Simulation summary

PBE+D3(BJ) predicts that As replacing Se in NbMoS<sub>2</sub>Se<sub>2</sub> (P-6m2) (1 in every 8 substituted) has a substitution energy E<sub>sub</sub> of 1.5 eV.
PBE predicts that CdCaAsCl(11-20) (P-6m2) (9.3 Å thick) has an average nearest-neighbour interatomic distance of 2.648 angstrom, a slab thickness between the outermost nuclei of 7.662 angstrom and a separation of the closest pair of atoms of 2.582 angstrom.
WC predicts that PtAuSn<sub>8</sub> (C222) has a DOS near E<sub>F</sub> (about ±0.2 eV) of 0.388 states/eV per atom.
HSE06@PBE gives CdZnSeTe(11-20) (R3m) (4.3 Å thick) a conduction band minimum below the vacuum level of 3.2 eV.
PBE gives L12 NbRu<sub>3</sub>(111) (Pm-3m) (11.2 Å thick) a DOS near E<sub>F</sub> (about ±0.2 eV) of 1.221 states/eV per atom.
PBEsol predicts that CoNi<sub>2</sub>Si<sub>6</sub>(100) (I4/mmm) (7.6 Å thick) has a work function φ of 4.9 eV.
LDA gives BaS<sub>2</sub> (barium disulfide) (C2/c) an atomic volume of 28 A^3/atom. Experiment gives it a volume of 29.04 Å³/atom (diffraction).
PBE+D3(BJ) gives β-silicon carbide(110) (slab thickness 4.6 Å, H-passivated) (remark: doubtful: it includes the strain energy of another functional's geometry) a surface energy referenced to the bulk and molecular H<sub>2</sub> of 0.214 J m-2.
PET-MAD-S 1.6 (machine-learned potential) gives RhF<sub>3</sub> (rhodium trifluoride) (R-3c) a heat of formation of -1.8 eV atom⁻¹. Measurements on it find a formation enthalpy of -143.6 kcal/mol (298 K).
PBE predicts that a nanosheet of Zr<sub>4</sub>Se<sub>4</sub>Te<sub>3</sub>S (remark: doubtful) has an ionization potential (IP) of 5.1 eV.
LDA gives a neutral S antisite on the Mo site (next to 6 Se) in MoSSe (P-6m2) (pure-element reservoirs, 24-atom supercell) (remark: doubtful: it includes the strain energy of another functional's geometry) a defect formation enthalpy ΔH<sub>f</sub> of 4.9 eV.
PBE predicts that a neutral Si antisite on the Co site in CoNiSi (F-43m) (24-atom supercell) has a DOS near E<sub>F</sub> (about ±0.4 eV) of 1.147 states/eV per atom, a spin polarisation of the electronic states near the Fermi level of -49.19 %, a total spin moment m<sub>s</sub> of the cell of 8.718 μB and a largest atomic spin magnetic moment of 1.121 μB.
rev-vdW-DF2 predicts that IrCuAl<sub>2</sub>(110) (Cmme) (6.5 Å thick) has a theoretical band-gap energy of 0.0 eV.
r2SCAN gives GaAl<sub>2</sub>Sb<sub>2</sub>As(100) (Imm2) (10.7 Å thick) an ionization potential (IP) of 5.1 eV.
PBE gives N substituting for S in NbSnS2 (P63/mmc) (1 in 16) (remark: doubtful) a DOS near E<sub>F</sub> (about ±0.4 eV) of 0.362 states/eV per atom.
revPBE+D3(BJ) gives ordered Ba<sub>0.5</sub>Sr<sub>0.5</sub>(010) (Cmmm) (16.8 Å thick) a work function φ of 2.5 eV.
r²SCAN+D3(BJ) gives a neutral missing Ge atom in rutile germanium dioxide (P4<sub>2</sub>/mnm) (48-atom supercell) a total spin moment m<sub>s</sub> of the cell of 4 μB and a largest atomic spin magnetic moment of 0.462 μB.
HSE06@PBE predicts that the (010) surface of BeCd4Se2Te3 (Cm) (4.3 Å film) has a conduction band minimum below the vacuum level of 3.2 eV.
PBE gives SnGe<sub>2</sub>SiO<sub>8</sub> (C2) an atomic volume of 16 A^3/atom.
WC predicts that WSiC<sub>2</sub>(11-20) (R3m) (9.3 Å thick) has a DOS near E<sub>F</sub> (about ±0.2 eV) of 0.394 states/eV per atom.
PET-OMat-S (machine-learned potential) predicts that a neutral missing Hf atom (site 2 of 3) in Hf<sub>3</sub>Ti<sub>2</sub>Se<sub>6</sub>Te<sub>4</sub> (P3m1) (pure-element reservoirs, 45-atom supercell) (remark: doubtful: it includes the strain energy of another functional's geometry) has a defect formation enthalpy ΔH<sub>f</sub> of 6.2 eV.
PBE gives CaCr2S4 (Fd-3m) a density ρ of 3.080 g/cm³, an average nearest-neighbour interatomic distance of 2.477 angstrom, a cell parameter a of 10.55 angstrom and an average distance from Ca to its 4 nearest neighbors of 2.641 angstrom.
HSEsol predicts that TiZr2SnS8 (C2/m) has a theoretical band-gap energy of 0.2 eV.
PBE predicts that ZrHf<sub>5</sub>C<sub>3</sub>N<sub>3</sub> (Cm) has an atomic volume of 12 A^3/atom.